HSE06 gives Mg3Al2O6 [C2/m] a theoretical smallest direct gap of 6.96 eV, a mass density of 3.66 g/cc and an energy above the convex hull of competing phases of 107 meV atom⁻¹. HSE06 predicts that Li5CuI3Br3 [P31m] has a theoretical smallest direct gap of 4.28 eV. HSE06 predicts that LiAs2O3I [P321] has a theoretical smallest direct gap of 3.75 eV. HSE06 gives KTlBi2S4 [Imma] a theoretical smallest direct gap of 0.59 eV. HSE06 predicts that Na2Al4O7 [P-31m] has a theoretical smallest direct gap of 5.75 eV. HSE06 gives Mg3SbN [Pm-3m] a theoretical smallest direct gap of 1.56 eV and a theoretical band gap in the presence of spin-orbit coupling of 1.25 eV. Experimentally, Mg3SbN (Pm-3m) has a smallest direct gap of 1.3 eV (film, 295 K, optical absorption onset). r²SCAN predicts that LuYO2Te [P4/nmm] has a theoretical smallest direct gap of 2.50 eV. HSE06 predicts that Li2CaS2 [P-3m1] has a theoretical smallest direct gap of 5.21 eV. HSE06 predicts that antiperovskite Na3HSe has a theoretical smallest direct gap of 4.00 eV. HSE06 predicts that Ge2SCl2 [Cmcm] has a theoretical smallest direct gap of 1.27 eV. HSE06 predicts that Li2WO4 [P-1] has a theoretical smallest direct gap of 4.97 eV. HSE06 predicts that NaSn4(PO4)3 [R3c] has a theoretical smallest direct gap of 4.76 eV. r²SCAN predicts that M′-type SmTaO4 (remark: 4f levels left out) has a theoretical smallest direct gap of 4.91 eV. Measurements on SmTaO4 (C2/c) find an optical gap of 3.68 eV (diffuse reflectance). HSE06 predicts that rhombohedral CsGeI3 has a theoretical smallest direct gap of 1.09 eV and a theoretical band gap in the presence of spin-orbit coupling of 0.98 eV. As measured, CsGeI3 (R3m) has a band gap of 1.6 eV. HSE06 gives CsTl(IO3)2 [R3m] a theoretical smallest direct gap of 4.08 eV. HSE06 gives SrNbVO6 [Cm] a theoretical smallest direct gap of 4.07 eV.